First-principles data

LiTcO₄ (lithium pertechnetate) (Cmcm) | PET-OMat-S (machine-learned potential) (remark: without LO-TO splitting) | highest optical phonon frequency at Γ: 931 cm-1
SrAgGe₃ (I4mm) | PBEsol (remark: without LO-TO splitting) | highest optical phonon frequency at Γ: 209 cm-1
Ni₂SnSb (P6̄m2) | PET-OMat-S (machine-learned potential) (remark: without LO-TO splitting) | highest optical phonon frequency at Γ: 269 cm-1
Cd₃Hg₂ZnSe₆ (P3m1) | r2SCAN (remark: without LO-TO splitting) | highest optical phonon frequency at Γ: 220 cm-1
ordered Sc₄.₅Al₁.₅N (P3̄m1) | MACE-MPA-0 (machine-learned potential) (remark: without LO-TO splitting) | highest optical phonon frequency at Γ: 444 cm-1
TiFePt₂ (I4/mmm) | PET-OMat-S (machine-learned potential) (remark: without LO-TO splitting) | highest optical phonon frequency at Γ: 236 cm-1
antifluorite dimagnesium stannide (Fm3̄m) | LDA (remark: without LO-TO splitting) | highest optical phonon frequency at Γ: 223 cm-1; vs experimental value: highest zone-centre phonon 221 cm⁻¹ (antifluorite, ceramic, 300 K, Raman spectroscopy)
CoRhAs₂ (Pmn2₁) | PBEsol (remark: without LO-TO splitting) | highest optical phonon frequency at Γ: 301 cm-1
Cu₆AlSn (P6̄m2) | PBEsol (remark: without LO-TO splitting) | highest optical phonon frequency at Γ: 274 cm-1
Mo₄Au (Fmmm) | PET-OMat-S (machine-learned potential) (remark: without LO-TO splitting) | highest optical phonon frequency at Γ: 243 cm-1
ZrIrAs (P4/nmm) | PET-OMat-S (machine-learned potential) (remark: without LO-TO splitting) | highest optical phonon frequency at Γ: 255 cm-1
Nb₄W₂CoPt (R3̄m) | MACE-MPA-0 (machine-learned potential) (remark: without LO-TO splitting) | highest optical phonon frequency at Γ: 210 cm-1
ZnPb₄Se₅ (R3̄m) | MACE-MPA-0 (machine-learned potential) (remark: without LO-TO splitting) | highest optical phonon frequency at Γ: 165 cm-1
Ga₆NP₅ (P3m1) | PET-OMat-S (machine-learned potential) (remark: without LO-TO splitting) | highest optical phonon frequency at Γ: 559 cm-1
Ni6CoSi7 (P4/mmm) | r2SCAN (remark: without LO-TO splitting) | highest optical phonon frequency at Γ: 385 cm-1
Ba₄PbBr₁₀ (I4/m) | PET-OMat-S (machine-learned potential) (remark: without LO-TO splitting) | highest optical phonon frequency at Γ: 116 cm-1
TiCuFeAl (F4̄3m) | r2SCAN (remark: without LO-TO splitting) | highest optical phonon frequency at Γ: 327 cm-1
Y₂Cr₂B₃ (C2/m) | PBEsol (remark: without LO-TO splitting) | highest optical phonon frequency at Γ: 771 cm-1
LiC₂N₃ (Cmcm) | PET-MAD-S 1.6+D3(BJ) (machine-learned potential) (remark: without LO-TO splitting) | highest optical phonon frequency at Γ: 2375 cm-1
Hf6RhGa2 (P-62m) | SevenNet-0 (machine-learned potential) (remark: without LO-TO splitting) | highest optical phonon frequency at Γ: 134 cm-1
Nb₅W₂ (I4/mmm) | PET-OMat-S (machine-learned potential) (remark: without LO-TO splitting) | highest optical phonon frequency at Γ: 232 cm-1
Ta₂Ag (Fmmm) | PBEsol (remark: without LO-TO splitting) | highest optical phonon frequency at Γ: 176 cm-1
Cs₂TeCl₄Br₂ (I4/mmm) | PET-OMAD-S (machine-learned potential) (remark: without LO-TO splitting) | highest optical phonon frequency at Γ: 264 cm-1
Au₂CuP (P4/mmm) | PET-MAD-S 1.6 (machine-learned potential) (remark: without LO-TO splitting) | highest optical phonon frequency at Γ: 181 cm-1
LiAgAlInS₄ (I4̄) | PBEsol (remark: without LO-TO splitting) | highest optical phonon frequency at Γ: 426 cm-1
BaSiOSe₂ (P2₁2₁2₁) | SevenNet-0 (machine-learned potential) (remark: without LO-TO splitting) | highest optical phonon frequency at Γ: 850 cm-1
Cu₃CdHfO₆ (R3m) | MACE-MPA-0 (machine-learned potential) (remark: without LO-TO splitting) | highest optical phonon frequency at Γ: 591 cm-1
Ta4TiAl3 (Fmmm) | SevenNet-l3i5 (machine-learned potential) (remark: without LO-TO splitting) | highest optical phonon frequency at Γ: 328 cm-1
Y₆Rh₂Al₅GaGe₄ (Amm2) | SevenNet-l3i5 (machine-learned potential) (remark: without LO-TO splitting) | highest optical phonon frequency at Γ: 338 cm-1
PdSi₃P₄ (I4̄2m) | SevenNet-l3i5 (machine-learned potential) (remark: without LO-TO splitting) | highest optical phonon frequency at Γ: 409 cm-1
La₅ScSb₆ (C2/m) | PET-MAD-S 1.6 (machine-learned potential) (remark: without LO-TO splitting) | highest optical phonon frequency at Γ: 136 cm-1
Ag₂CaSnO₄ (P2/m) | SevenNet-l3i5 (machine-learned potential) (remark: without LO-TO splitting) | highest optical phonon frequency at Γ: 500 cm-1